First-principles data

According to DFT (PBE), WMoGeSi3 in Amm2 (-0.75% uniaxial strain along [010]) (remark: doubtful) has a DOS within ~0.2 eV of E$_F$ of 0.115 states/eV per atom.
According to WC, B2 PtMn (remark: not the ground state) has a DOS within ~0.2 eV of E$_F$ of 0.616 states/eV per atom, an average Fermi velocity of 5.633 10⁵ m/s, a spin polarisation of the electronic states near the Fermi level of -39.42 % and a maximum spin magnetic moment on a single atom of 3.785 Bohr magnetons. As measured, PtMn (P4/mmm) has an ordered moment of 4.3 μB (powder, for Mn, 295 K, neutron diffraction).